Computed values

When delafossite CuGaO2 in R-3m (+1.2% uniaxial strain along [0001]) is calculated with HSEsol, the calculated smallest direct gap is 3.647 eV. In the lab, CuGaO2 (Pna21) shows an optical gap of 1.47 eV (at an unstated temperature, by diffuse reflectance, on a powder).
When trigonal Sc2AlN3 in P-3m1, trigonal is calculated with rSCAN, the calculated band gap is 0.7 eV.